crystal, symmetry, system, method, remark, result, measured
Sr7Ag7CuCd(AsO4)8, Cm, -, r2SCANh, -, calculated E_gap 1.81 eV, -
Te2O5, P2_1, -, r2SCAN+rVV10, -, density 5.78 g/cm3; E_compound − E_competing phases -1 meV atom⁻¹; cohesive energy 3.81 eV atom⁻¹, density 5.69 g/cm³
Pd2PtAs, I-4, -, DFT-HSE06, -, magnetic moment 0.00 μ_B/atom, -
Hf3Nb2Si3, P63/mcm, -, DFT-r2SCAN, -, mean atomic volume 17.4 Å3/atom, -
Sr2CaCd2As2Se2, R-3m, -, DFT-r2SCAN, -, electronic part of the relative permittivity at the r²SCAN level 7.46, -
ZrTa2Si2C2(0001) surface, R-3m, slab: large, "BEEF-vdW, on RPBE's structures", -, CO adsorption energy (BEEF-vdW) -1.16 eV, -
Tb3ScS6, Ia-3, -, DFT-r2SCAN, 4f levels left out, calculated E_gap 2.41 eV, -
calcium aluminum fluoride (Ca3Al2F12), Ia-3d, -, r2SCAN+rVV10, -, density 3.17 g/cm3; E_compound − E_competing phases 61 meV atom⁻¹; cohesive energy 5.51 eV atom⁻¹, -
yttrium boride (YB6), Pm-3m, (111) face, DFT-r2SCAN, -, electron work function 4.17 eV, YB6 (Pm-3m): work function 2.2 eV
LaY12Zr2MoO24, R-3, -, DFT-r2SCAN, -, mean atomic volume 14.7 Å3/atom, -
lead tin oxide (PbSn3O8), P2, -, DFT-r2SCAN, -, mean atomic volume 12.3 Å3/atom, -
lanthanum tantalum oxide (LaTa3O9), Pnma, (001) face, DFT-r2SCAN, -, surface energy 1.02 J m-2, -
B2AsP, P-4m2, hydrogen at an interstitial site (H_i), "the study of a defect (r2SCAN, against HSE06's band edges)", -, defect formation energy at mid-gap under the most favorable growth conditions 3.00 eV, -
potassium silver tin telluride (KAgSnTe2), Pnma, hydrogen at an interstitial site (H_i), "the study of a defect (r2SCAN+rVV10, against HSE06's band edges)", -, defect formation energy at mid-gap under the most favorable growth conditions 1.53 eV, -
niobium vanadium oxide (NbVO5), Pnma, -, r2SCAN+rVV10, -, E_f -2.71 eV atom⁻¹, -
Li3Mg2Be2Al3S10, P21, -, DD-r2SCANH, -, Eg^dir − Eg (DD-r2SCANH) 0.06 eV, -
intermetallic Sc2Fe2RuAl, Cmcm, temperature: 1600, "PET-OMat, by classical dynamics at 300 K", -, linear thermal expansion coefficient at room temperature from molecular dynamics with a universal interatomic potential 14.0 10⁻⁶/K, -
intermetallic CaPtCu4(11-21) surface, P-6m2, -, DFT-r2SCAN, -, electron work function 3.86 eV, -
intermetallic MoRe2Al6, C222, -, DFT-r2SCAN, -, E_f -0.28 eV atom⁻¹, -
copper vanadium oxide (Cu2V4O11), C2/m, -, DFT-HSE06, -, E_f -2.03 eV atom⁻¹, -
magnesium zinc oxide (MgZn2O3), Immm, -, DFT-HSE06, -, calculated minimum direct energy gap 4.30 eV, "MgZn2O3 (alloy, P63mc): band gap 3.99 eV (film, optical transmission)"
CsNa2Ba2H5Cl2, I4/mmm, -, DFT-r2SCAN, -, calculated E_gap 3.65 eV, -
lithium hafnium oxide (Li2HfO3), Immm, -, DFT-r2SCAN, -, magnetic moment 0.00 μ_B/atom, -
In4GaO6(PO4), P-1, -, DFT-r2SCAN, -, E_f -1.99 eV atom⁻¹, -